Simulation summary

- InGa2AlO6 (space group Cm): r2SCAN (remark: doubtful: it includes the strain energy of another functional's geometry) E_form -2.21 eV per atom
- ZnMnO3 (space group R32, No. 155): HSE06 computed band gap 3.03 eV
- rock salt vanadium nitride: PBEsol C44 129.4 GPa, Hill-averaged Poisson ratio 0.286, vL (polycrystal) 9.504 km s⁻¹, isotropic aggregate VS 5.205 km s⁻¹, ΘD (elastic) 845.9 K; vs measured: Debye temperature 527 K (NaCl type, 298 K, diffraction, X-ray Debye-Waller factors); VN (Fm-3m): Poisson's ratio 0.256 (film, VRH average of measured elastic constants); VN (cubic, Fm-3m): C44 138 GPa (epitaxial single-crystal film on MgO(001), 1.2 um thick, SAW velocity directional variation)
- Al2PAs (space group R3m), at 3 GPa: revPBE+D3(BJ) average volume per atom 20.2 Å3/atom
- ordered NaSbTe0.5Se1.5 (space group Pm, No. 6), (001)-plane biaxial strain: -2%: PET-OMat-S (machine-learned potential) strain energy Es 5.060 meV atom⁻¹, average in-plane stress (σxx + σyy)/2 (tensile > 0) -1.454 GPa
- Co2Fe2BC (space group Pm, No. 6), uniaxial [100] strain of +3%, laterally clamped: PBEsol mean nearest-neighbour distance 1.903 Å, shortest C–neighbor distance in the first coordination shell 1.873 Å, longest C–neighbour distance in the first coordination sphere 1.930 Å
- Ge3Hf3N8 (space group R-3m, No. 166): rSCAN average volume per atom 11.7 Å3/atom
- Ru2AsS (space group Pmm2), at 10 GPa: PBEsol DOS within ~0.2 eV of EF 0.556 states/eV per atom, ⟨vF⟩ 3.688 10⁵ m/s
- ordered Zr0.25Ti0.75Se2 (space group Cmmm, No. 65): GFN1-xTB (tight binding) (remark: doubtful: it relaxed to a cell whose proportions differ from the given one's by over 8%) average volume per atom 22.2 Å3/atom
- BaSnPCl (space group R3m): PBE (remark: doubtful: it includes the strain energy of another functional's geometry) E_form -1.16 eV per atom
- lithium cuprate (space group C2/c, No. 15), uniaxial strain ε = -0.5% along [100]: SevenNet-0 (machine-learned potential) average volume per atom 10.7 Å3/atom; vs measured: unstrained Li2CuO2 (Immm): volume 9.80 Å³/atom (diffraction)
- BaSrZr2O6 (space group Amm2), +1.12% shear strain between [100] and [010]: PBEsol electron band mass 0.54 m₀